Crystal & Symmetry & Case & Theory & Remark & Result & experiment \\
\hline
Pt2Pd2GeSi3 & Pm & - & SevenNet-0 (machine-learned potential) & - & volume 15.7 Å³/atom & - \\
Si5C4Ge & Cm & - & GGA-PBEsol & - & shortest distance from Ge to its first shell of neighbours 2.286 Å; longest distance from Ge to its first shell of neighbours 2.302 Å & - \\
CdSiO3 & Pmn21 & on the lattice of ZnSiO3 & GGA-PBE & - & mean electron mass 0.44 m_e & - \\
trigonal titanium molybdenum nitride (TiMoN$_{2}$) & P3m1 & - & r²SCAN & doubtful: it includes the strain energy of another functional's geometry & energy relative to the P63/mmc order -17.57 meV/atom & - \\
orthorhombic aluminum niobate & Pnc2 & (100) plane strained biaxially by -2.25%, remaining dimensions unchanged & GGA-PBEsol & - & mean distance to the nearest neighbour 1.858 Å; shortest distance from Al to its first shell of neighbours 1.822 Å; longest distance from Al to its first shell of neighbours 1.971 Å & - \\
monoclinic magnesium copper oxide (Mg$_{3}$CuO$_{4}$) & C2/m & - & GGA-PBEsol & - & mean distance from the Cu site to its 6 nearest neighbours 2.135 Å & - \\
orthorhombic calcium zinc arsenide (Ca$_{3}$Zn$_{4}$As$_{4}$) & Immm & - & MACE-MPA-0 (machine-learned potential) & - & volume 21.2 Å³/atom & - \\
CSi3 & P-4m2 & +1.5% shear strain between [100] and [001] & Tersoff (force field) & doubtful: it relaxed to a cell whose proportions differ from the given one's by over 8% & energy relative to the unstrained cell 1.112 meV/atom; shear stress 1.665 GPa & - \\
kesterite CZTS & - & +1.6% biaxial strain parallel to (001) & GGA-PBEsol & - & volume 19.7 Å³/atom & unstrained Cu2ZnSnS4 (I-4): volume = 20.02 Å³/atom (293 K, diffraction) \\
cubic ordered BaZr$_{0.5}$Ti$_{0.5}$O$_{3}$ & Fm-3m & -2% biaxial strain parallel to (001) & GGA-PBE & - & theoretical band gap 2.43 eV & unstrained BaZr0.5Ti0.5O3 (alloy, Pm-3m): band gap = 3.3 eV (diffuse reflectance) \\
PdCoNi2 & F-43m & - & GGA-PBEsol & - & volume 11.8 Å³/atom & - \\
rhombohedral MgAg intermetallic & R-3m & (0001) plane strained biaxially by -4.5%, remaining dimensions unchanged & SevenNet-l3i5 (machine-learned potential) & - & energy relative to the unstrained cell 32.95 meV/atom; mean in-plane stress, positive in tension -7.081 GPa & - \\
trigonal GaAl$_{4}$BN$_{6}$ & P3m1 & - & GGA-PBE & - & lattice constant a 3.070 Å; lattice constant c 14.84 Å; density 3.735 g/cm³; mean distance to the nearest neighbour 1.821 Å & - \\
tetragonal ordered Ga$_{0.875}$Al$_{0.125}$P & P-4m2 & -1.2% biaxial strain parallel to (001) & MACE-MPA-0 (machine-learned potential) & - & energy relative to the unstrained cell 2.265 meV/atom; mean in-plane stress, positive in tension -1.459 GPa & - \\
GaAlP2 & Cm & - & r2SCAN+D3(BJ) & - & volume 20.1 Å³/atom & - \\
monoclinic tantalum vanadium oxide (TaVO$_{5}$) & P2$_{1}$/m & at 20 GPa & r2SCANh & - & theoretical band gap 2.74 eV & - \\